First-principles data

At the PET-OMat-S (machine-learned potential) level, MnPd3Ni4 in I4/mmm shows a volume of 13 Å³ per atom.

At the PBEsol level, AgAu2Pb in Cmc2_1, #36 shows a volume of 20 Å³ per atom.

When unstrained Ti (P63/mmc) is measured, the volume is 17.64 Å³/atom (diffraction). At the GFN1-xTB (tight binding) level, omega-phase Ti (uniaxially strained by +0.5% along [0001]) shows a volume of 18 Å³ per atom.

At the r2SCAN level, ordered Nb2WSi1.5Ge0.5 in Immm, #71 shows a volume of 15 Å³ per atom.

At the HSE06 level, MgTiAg4 in Cmmm shows a volume of 17 Å³ per atom.

At the HSE06 level, Mo15Sn2Se19 in R-3c, #167 shows a volume of 22 Å³ per atom.

At the PBEsol level, Ag2CdSiS2Se2 in C2, #5 (uniaxially strained by -0.8% along [010]) shows a volume of 23 Å³ per atom.

At the PBEsol level, Sc2TiSbO6 in R3, #146 shows a volume of 12 Å³ per atom.

According to PET-MAD-S 1.6+D3(BJ) (machine-learned potential), Ag2ZnSnSTe3 in Cm, #8 ((001)-plane biaxial strain: -2%) has a volume of 29 Å³ per atom.

At the PBEsol level, SrCa2NP in P4/mmm, #123 shows a volume of 22 Å³ per atom.

According to HSE06, ordered In0.4Ga0.6As in Imm2, #44 has a volume of 25 Å³ per atom.

According to HSE06, Rh2Pd7 in Fmmm (remark: doubtful) has a volume of 15 Å³ per atom.

According to SevenNet-0 (machine-learned potential), Ti6MnCo in I4/mmm, #139 (6 GPa) has a volume of 15 Å³ per atom.

According to PBEsol, Li7NbO6 in R3, #146 has a volume of 9 Å³ per atom.

At the r2SCAN level, Ti2MoGe6 in C222, #21 ((001)-plane biaxial strain: -0.5%) shows a volume of 15 Å³ per atom.

According to r2SCAN, ZrNbNi2Ge2 in Pmn2_1, #31 has a volume of 15 Å³ per atom.

According to HSE06, ZrTiPd2Si2 in R3m has a volume of 17 Å³ per atom.

According to SevenNet-l3i5 (machine-learned potential), HgTl2PbBr4 in C2/m, #12 ((100)-plane biaxial strain: -1%) (remark: doubtful: it relaxed to a cell whose proportions differ from the given one's by over 8%) has a volume of 38 Å³ per atom.

At the PBEsol level, Zr4CoPt3Ge4 in Pm, #6 shows a volume of 16 Å³ per atom.

According to PET-OMat-S (machine-learned potential), BaPtSn in P2_13, #198 has a volume of 31 Å³ per atom.

According to PBEsol, Ta4Fe2NiPtSn4 in I-4 has a volume of 18 Å³ per atom.

According to r2SCAN, Nb3Cu5 in P4/mmm, #123 has a volume of 14 Å³ per atom.

According to r2SCAN, LaAuSbBi in Pmm2 (-2% uniaxial strain along [001]) has a volume of 27 Å³ per atom.

According to MACE-MPA-0 (machine-learned potential), Mg3MoO6 in R3, #146 has a volume of 11 Å³ per atom.

According to r2SCAN+rVV10+SOC, CCl4 in C2/c, #15 has a volume of 24 Å³ per atom.

According to r2SCAN+rVV10+SOC, C6Cl4S6Ru2 in C2/m, #12 (2 GPa) has a volume of 23 Å³ per atom.

At the PET-OMAD-S (machine-learned potential) level, Mg5Zn in Amm2, #38 ((100)-plane biaxial strain: +2%) shows a volume of 21 Å³ per atom.

According to r2SCAN+SOC, Hf4Ru3Zn in P4/mmm has a volume of 17 Å³ per atom.

According to PBEsol, ordered Hf0.5Ti0.5Rh3In2 in Amm2, #38 ((001)-plane biaxial strain: +1%) has a volume of 16 Å³ per atom.

At the PBEsol level, Zr2MnHg in P4/mmm (at 7.5 GPa) shows a volume of 17 Å³ per atom.

According to PBEsol, Ge4RuP4 in P1, #1 (uniaxially strained by -1.5% along [100]) has a volume of 18 Å³ per atom.

According to PBEsol, EuPd5 in F-43m, #216 has a volume of 17 Å³ per atom.